DFT results

Measurements on unstrained CsAuI3 (I4/mmm) find a band gap of 1.31 eV. DFT (LDA) gives tetragonal CsAuI3 (+2.4% biaxial strain in the (100) plane, other dimensions held) a computed direct band gap of 0.870 eV.

DFT-PBEsol predicts that MnZnS2 [Cm] (+1.5% biaxial strain in the (010) plane) has a longest Mn bond length in the first coordination shell of 2.390 Å and a strain along the (010) plane normal of -1.319 %.

GFN1-xTB (tight binding) gives In4GaAlN6 [P3m1] a bulk modulus B of 82 GPa.

DFT-HSE06 gives CdSnMgO3 [Pmm2] a computed E_gap of 1.28 eV.

DFT-PBEsol predicts that VNbC2 [R-3m] has a mean atomic volume of 10.0 Å3/atom.

LDA+U predicts that manganese selenate [Cmcm] (spins alternating (001) planes) has a computed E_gap of 1.29 eV.

DFT-r2SCAN predicts that Sc3GaAl2N6 [Amm2] has a mean atomic volume of 11.9 Å3/atom.

DFT (LDA) gives AgAuCuBi [P3m1] (remark: doubtful: it includes the strain energy of another functional's geometry) a formation energy from the elements of 0.29 eV per atom.

Stillinger-Weber (force field) predicts that Hg4SSe3 [P3m1] has a mean atomic volume of 27.3 Å3/atom.

MEAM (force field) predicts that L10 PtNi [P4/mmm] has a mean atomic volume of 13.0 Å3/atom.

DFT-PBEsol predicts that K3SbO4 [I-43m] (remark: without LO-TO splitting) has a highest-frequency Γ mode without LO–TO splitting of 678 1/cm.

PBE+U gives AgCrF5 [P21/c] a lattice parameter a of 7.633 Å, a lattice constant b of 6.663 Å, a unit cell dimension c of 8.766 Å and a cell angle beta (conventional cell) of 115.4 degrees.

When unstrained YTaO4 (C2/c) is measured, the optical gap is 5.0 eV (single crystal, absorption edge from Tauc plots of polarized transmittance). HSE06@PBE predicts that M'-yttrium tantalate (-2.25% biaxial strain in the (001) plane, other dimensions held) has a computed direct band gap of 6.413 eV.

DFT-PBEsol predicts that a sheet of W2S3Se (+1% uniaxial strain in its plane, at right angles to a shortest lattice vector) (remark: doubtful) has an IP of 5.39 eV.

DFT-PBE predicts that Ba3ZrTi2O9 [Amm2] (+3% biaxial strain in the (100) plane) has a computed E_gap of 2.92 eV.

DFT-PBE predicts that HgBa2Ca2Cu3O8 [P4/mmm] has an average DOS within approximately ±0.4 eV of the Fermi level of 0.144 states/eV per atom.